Computed values

TiMoSi (P-62m) was studied in PET-OMat-S (machine-learned potential), where its volume per atom equals 15.2 A^3/atom. ZrTi₃S₈ (P-4m2) was studied in LDA, where its volume per atom equals 19.1 A^3/atom. Within PBE+D3(BJ), Al4TeSeS2 (P3m1) (-0.75% uniaxial strain along [1-100]) is found to have a volume per atom of 24.1 A^3/atom. Ba₃ZrPb₂O₉ (P4/mmm) was studied in PBEsol, where its volume per atom equals 15.3 A^3/atom. WO3 (Pm-3m) (+2.4% uniaxial strain along [111]) was studied in PBE, where its volume per atom equals 14.1 A^3/atom. In experiments on unstrained WO3 (P21/c), the volume is 13.22 Å³/atom (diffraction). Al₂B₃N₅ (C2) (under biaxial strain of +3% in the (001) plane) was studied in PET-OMAD-S (machine-learned potential), where its volume per atom equals 7.9 A^3/atom. Within r²SCAN, SrHfSb₂S₂ (P4mm) is found to have a volume per atom of 24.4 A^3/atom. Ga₅NP₄ (R3m) was studied in PBE, where its volume per atom equals 19.0 A^3/atom. Ag3Ni3Sn2 (R3m) was studied in PBEsol, where its volume per atom equals 15.3 A^3/atom. SnSi₉ (I-4m2) was studied in GFN1-xTB (tight binding), where its volume per atom equals 22.8 A^3/atom. wurtzite BeTe (P6₃mc) (under biaxial strain of -0.75% in the (0001) plane) was studied in PET-OMat-S (machine-learned potential), where its volume per atom equals 22.5 A^3/atom. Within PBEsol, huebnerite MnWO₄ (spin-paired calculation) is found to have a volume per atom of 9.8 A^3/atom. Experimentally, MnWO4 (P2/c) has a volume of 11.53 Å³/atom (diffraction). Co₈Ni₅B₄ (Cmmm) was studied in PBE, where its volume per atom equals 9.5 A^3/atom. InAlO₃ (Pm-3m) was studied in PBEsol, where its volume per atom equals 9.9 A^3/atom. Al₂AsBi (R3m) was studied in PBE+D3(BJ), where its volume per atom equals 27.0 A^3/atom. Ni₆SbTe₂ (I4mm) (under biaxial strain of +2% in the (110) plane) was studied in LDA, where its volume per atom equals 14.7 A^3/atom. Ga₂NP (P3m1) (uniaxial strain ε = -1.5% along [11-20]) was studied in PET-OMat-S (machine-learned potential), where its volume per atom equals 16.0 A^3/atom. hcp Ni (P63/mmc) (spins alternating (11-20) planes) was studied in PBE, where its volume per atom equals 10.8 A^3/atom. Experiment gives Ni (Fm-3m) a volume of 10.94 Å³/atom (diffraction). Within SevenNet-0 (machine-learned potential), bcc Sb is found to have a volume per atom of 27.1 A^3/atom. Measurements on Sb (R-3m) find a volume of 29.99 Å³/atom (78 K, diffraction). SnSi2CGe2 (P3m1) was studied in PBEsol, where its volume per atom equals 19.1 A^3/atom. La₈Te (P-62m) was studied in PBEsol, where its volume per atom equals 33.8 A^3/atom. Within PBE, Hf₂CN (R-3m) (uniaxial strain ε = +0.5% along [100]) is found to have a volume per atom of 12.2 A^3/atom. Within vdW-DF-cx, Mg₃Cd₂O₅ (I4/mmm) (under biaxial strain of +1.2% in the (100) plane) is found to have a volume per atom of 11.6 A^3/atom. In₃B₃P₅As (P3m1) (uniaxial strain ε = +1% along [0001]) was studied in PBE, where its volume per atom equals 19.0 A^3/atom. Within PBE, V6AlSb (Pm-3) is found to have a volume per atom of 14.5 A^3/atom. Within PBEsol, GeSiO₄ (Cmmm) (under biaxial strain of -1% in the (100) plane) is found to have a volume per atom of 8.5 A^3/atom. Within PBE+D3(BJ), AgLiClBr (P3m1) (under biaxial strain of +3% in the (10-10) plane) is found to have a volume per atom of 25.0 A^3/atom. Ga₃AlO₆ (Cm) (under biaxial strain of -2.4% in the (100) plane) was studied in GFN1-xTB (tight binding), where its volume per atom equals 10.9 A^3/atom. Within LDA, cubic KCoF₃ is found to have a volume per atom of 12.4 A^3/atom. In experiments on it, the volume is 13.49 Å³/atom (diffraction). Within PBE, Ga₄AlP₅ (Imm2) (under biaxial strain of -1.5% in the (010) plane) is found to have a volume per atom of 20.4 A^3/atom. CuIn2SnO6 (P-6m2) (at 5 GPa) was studied in PBEsol, where its volume per atom equals 12.2 A^3/atom. α-Si₃N₄ (under biaxial strain of -1.6% in the (0001) plane) was studied in PBEsol, where its volume per atom equals 10.3 A^3/atom. In the lab, unstrained Si3N4 (P31c) shows a volume of 10.49 Å³/atom (diffraction).